crystal & symmetry & case & theory & remark & result & observed \\
\hline
tantalum phosphide (TaP) & P6$_{3}$/mmc, #194 & at p = 7.5 GPa & DFT-PBE & - & unit-cell parameter a 3.246 Å; c lattice constant 6.698 Å; density 11.51 g/cm3; average nearest-neighbour interatomic distance 2.513 Å; minimum distance from P to its nearest neighbors 2.513 Å; largest P–ligand distance in the first coordination shell 2.513 Å & TaP (NbAs type, I41md) at ambient pressure: density 10.9 g/cm³ \\
HfSe2 & - & sheet, +1.6% uniaxial strain in its plane, at right angles to a shortest lattice vector & HSE06@PBE & - & ionization energy 5.81 eV & - \\
GeSSe & - & two-dimensional crystal, in the SnSSe lattice & DFT (LDA) & - & average nearest-neighbour interatomic distance 2.486 Å; height difference Δz between the highest and lowest atoms 2.893 Å; average distance from the Ge site to its 6 nearest neighbors 2.538 Å & - \\
Pb$_{3}$ZrHf$_{2}$O$_{9}$ & P4mm, #99 & - & DFT-HSE06 & - & calculated lowest direct band-gap energy E$_{dir}$ 3.720 eV & - \\
KFeSe$_{2}$ & C2/c, #15 & (001)-plane biaxial strain: +1.5% & DFT-r2SCAN & - & maximum local spin moment 3.231 μB & unstrained KFeSe2 (C2/c): ordered moment 3 μB (powder, for Fe, neutron diffraction) \\
4H-silicon carbide & - & (0001)-plane biaxial strain: -2.4% & HSE06@PBE & - & calculated E$_{gap}$ 2.99 eV & unstrained SiC (4H, P63mc): band gap 3.2 eV (300 K) \\
FePdNi$_{2}$ & R3m, #160 & -1% uniaxial deformation along [0001] & MACE-MPA-0 (machine-learned potential) & - & E$_{strained}$ − E$_{unstrained}$ 1.168 meV/atom; uniaxial stress (tension positive) -2.973 GPa & - \\
HfSnO$_{4}$ & Cmmm, #65 & under biaxial strain of +1.6% in the (010) plane, other dimensions fixed & DFT-PBEsol & - & lowest Γ-point phonon frequency excluding acoustic modes (imaginary reported as negative) 112.2 cm⁻¹; orientationally averaged electronic relative permittivity ε$_{r}$,∞ 4.640 & - \\
MoMn$_{3}$O$_{8}$ & P2/m, #10 & under biaxial strain of +2% in the (001) plane, other dimensions fixed & DFT-PBE & - & magnetic moment per atom 0.29 μB/atom & - \\
GdLaAg$_{4}$Sn$_{4}$ & P4mm, #99 & - & SevenNet-0 (machine-learned potential) & - & volume per atom 24.7 Å³/atom & - \\
HfTaC$_{2}$ & P4/mmm, #123 & - & optB88-vdW & - & C$_{13}$ 116.2 GPa; C$_{33}$ 615.8 GPa; C$_{44}$ 189.6 GPa; Poisson's ratio ν$_{H}$ in the Hill approximation 0.201; isotropic aggregate V$_{P}$ 6.433 km/s; S-wave velocity of the polycrystalline material 3.935 km/s & - \\
ScGeSbTe$_{4}$ & R3m, #160 & (0001)-plane biaxial strain: -1% & rVV10 & doubtful & density of states N(E) averaged over approximately E$_{F}$ ± 0.2 eV 0.057 states/eV per atom & - \\